Task: estimate the r2SCAN+rVV10 result for SnPt4SSe9 (P3m1).
Answer: density ρ 8.260 g/cm³, average nearest-neighbour interatomic distance 2.539 angstrom, a-axis length 3.735 angstrom, lattice parameter c 27.32 angstrom and mean bond length between the Sn site and its 6 nearest neighbours 2.645 angstrom

Q: What does HSE06 give for tetragonal CrSrO$_2$ (P4/mmm, tetragonal) (+1% (100) biaxial strain)?
A: The calculated band gap E$_g$ is 2.03 eV.

Q: What does PET-OMat-S (machine-learned potential) give for monoclinic CoLuF$_5$ (C2/c, monoclinic)?
A: The modulus of rigidity (Hill average) is 36.16 GPa, the E$_{Hill}$ is 96.05 GPa, the isotropic Poisson ratio (VRH) is 0.328, the longitudinal wave speed c$_L$ in a polycrystal is 5.099 km/s, the transverse elastic wave velocity in the polycrystal is 2.579 km/s and the Debye temperature (elastic) is 354.2 K.

Q: What does HSE06 give for monoclinic Au$_4$K$_2$AsP (C2, monoclinic) (C2 ordering)?
A: The calculated band gap E$_g$ is 1.02 eV.

Task: estimate the MS1 result for hexagonal Cu$_3$Co$_2$Ta$_3$ (P$\bar{6}$2m, hexagonal).
Answer: N(E) within ~0.2 eV of E$_F$ 0.603 states/eV per atom

Q: What does WC give for tetragonal Cd$_3$Au$_4$Mn (I4/mmm, tetragonal) (keeping the MnAu$_4$Zn$_3$ lattice)?
A: The N(E) within ~0.2 eV of E$_F$ is 0.266 states/eV per atom, the spin polarisation in the vicinity of the Fermi level is -5.03 % and the maximum spin magnetic moment on a single atom is 3.691 μ_B.

Experiment gives unstrained BiO2 (C2/c) a band gap of 2.0 eV (powder).
Task: estimate the GW (G0W0 from r2SCAN) result for monoclinic BiO$_2$ (C2/c, monoclinic) (+3% biaxial strain in (001), no Poisson relaxation).
Answer: calculated band gap E$_g$ 2.06 eV

Q: What does r2SCAN give for monoclinic PdPt$_2$IrSi$_4$ (Pm, monoclinic) (+1% (010) biaxial strain)?
A: The a-axis length is 5.563 angstrom, the length of lattice vector b is 3.521 angstrom, the lattice parameter c is 6.086 angstrom, the density ρ is 11.16 g/cm³, the average nearest-neighbour interatomic distance is 2.421 angstrom and the distance from platinum to the closest atom in its first coordination shell is 2.423 angstrom.

Q: What does rev-vdW-DF2 give for orthorhombic SiSe$_2$ (Ibam, orthorhombic) (P = 4 GPa)?
A: The calculated minimum direct energy gap is 1.429 eV.

Q: What does PET-OMAD-S (machine-learned potential) give for rhombohedral NbBaSb$_2$ (R$\bar{3}$m, rhombohedral)?
A: The modulus of rigidity (Hill average) is 22.62 GPa, the E$_{Hill}$ is 60.22 GPa, the single-crystal elastic constant C11 is 84.82 GPa, the single-crystal elastic constant C12 is 29.01 GPa, the single-crystal elastic constant C13 is 61.04 GPa and the single-crystal elastic constant C33 is 90.35 GPa.

Q: What does LDA give for MnAu5Sb (P4/mmm)?
A: The total magnetic moment per atom is 0.62 μ_B/atom.

Q: What does MVS give for Hg4Se3S (Cm)?
A: The electron band mass is 0.43 m0.

Q: What does HISS give for orthorhombic AlNbHf$_2$ (Cmcm, orthorhombic)?
A: The cell volume per atom is 19.4 Å3/atom.

Q: What does PBEsol give for Fe3N8 (R-3m) (spins 120° order)?
A: The average nearest-neighbour interatomic distance is 1.434 angstrom.

Q: What does r2SCAN give for orthorhombic Ga$_3$Ba$_4$Si (Pmm2, orthorhombic)?
A: The enthalpy of formation is -0.46 eV/atom.

Task: estimate the WC result for tetragonal PtCoIr$_2$ (P4mm, tetragonal) (parallel spin alignment).
Answer: total magnetic moment per atom 0.37 μ_B/atom

Q: What does PBEsol give for Ruddlesden–Popper Ti$_3$Sr$_4$O$_{10}$ (strained +1.5% in shear between [110] and [001])?
A: The elastic strain energy is 0.760 meV atom⁻¹ and the shear stress component is 1.290 GPa.

Task: estimate the PBEsol result for monoclinic Pt$_2$SnZrS$_8$ (C2/m, monoclinic) (keeping the TiSnPt$_2$S$_8$ lattice).
Answer: electron band mass 0.34 m0

Task: estimate the PBEsol result for rhombohedral Cd$_3$Mg$_4$Se$_5$Te$_2$ (R3m, rhombohedral).
Answer: N(E) within ~0.4 eV of E$_F$ 0.112 states/eV per atom

Task: estimate the r2SCAN-L result for hexagonal InCu$_6$Pt (P$\bar{6}$m2, hexagonal).
Answer: N(E) within ~0.2 eV of E$_F$ 0.340 states/eV per atom

Q: What does PBEsol give for rhombohedral MnSrO$_3$ (R$\bar{3}$c, rhombohedral) (AFM, alternating (0001) planes)?
A: The density ρ is 5.920 g/cm³ and the average nearest-neighbour interatomic distance is 2.037 angstrom.

Task: estimate the HSE06 result for rhombohedral Mo$_2$W$_3$Ta$_2$ (R$\bar{3}$m, rhombohedral) (+1% (0001) biaxial strain).
Answer: N(E) within ~0.2 eV of E$_F$ 0.333 states/eV per atom, elastic strain energy 3.963 meV atom⁻¹ and average of the two in-plane principal stresses (tension taken as positive) 3.838 GPa

Q: What does r2SCAN-L give for tetragonal Sn$_4$AgAu (P4/mmm, tetragonal)?
A: The N(E) within ~0.4 eV of E$_F$ is 0.506 states/eV per atom.

Task: estimate the PBEsol result for trigonal IrRu$_2$O$_6$ (P$\bar{3}$m1, trigonal) (remark: without LO-TO splitting).
Answer: highest optical phonon frequency at Γ 599 cm^-1

Q: What does PBEsol+D3(BJ) give for tetragonal Ga$_8$P$_7$Sb (I$\bar{4}$2m, tetragonal)?
A: The calculated minimum direct energy gap is 1.133 eV.

Task: estimate the PBEsol result for NbIr2Rh (Cmcm).
Answer: N(E) within ~0.2 eV of E$_F$ 0.446 states/eV per atom

Q: What does r2SCAN give for HfTaSi4C6 (Cm)?
A: The N(E) within ~0.4 eV of E$_F$ is 0.264 states/eV per atom.

Q: What does SevenNet-l3i5 (machine-learned potential) give for tetragonal InCs$_2$Cl$_5$ (P4/mmm, tetragonal)?
A: The wavenumber of the lowest-lying optical phonon at the Brillouin zone centre (negative if imaginary) is 31.16 cm^-1.

Task: estimate the MACE-MPA-0 (machine-learned potential) result for Hf4CN2 (P-1).
Answer: cell volume per atom 13.6 Å3/atom

In the lab, VC (NaCl type, Fm-3m) shows a density of 5.8 g/cm³ (X-ray density).
Q: What does PBEsol give for orthorhombic VC (Cmcm, orthorhombic)?
A: The a-axis length is 2.981 angstrom, the length of lattice vector b is 7.556 angstrom, the lattice parameter c is 2.916 angstrom, the density ρ is 6.366 g/cm³, the average nearest-neighbour interatomic distance is 1.986 angstrom and the min. NN distance for V is 2.147 angstrom.

Q: What does HSE06 give for hexagonal GaAlZn$_4$O$_7$ (P6$_3$/mmc, hexagonal) (+1.5% (0001) biaxial strain)?
A: The calculated band gap E$_g$ is 3.04 eV.

In experiments on RuZrP (P-62m), a = 6.459, c = 3.778 Å (powder X-ray diffraction).
Task: estimate the r2SCAN result for h-RuZrP.
Answer: a-axis length 6.448 angstrom, lattice parameter c 3.806 angstrom, density ρ 8.116 g/cm³, average nearest-neighbour interatomic distance 2.545 angstrom, distance from ruthenium to the closest atom in its first coordination shell 2.472 angstrom and longest Ru–X distance (X = first-shell neighbor) 3.013 angstrom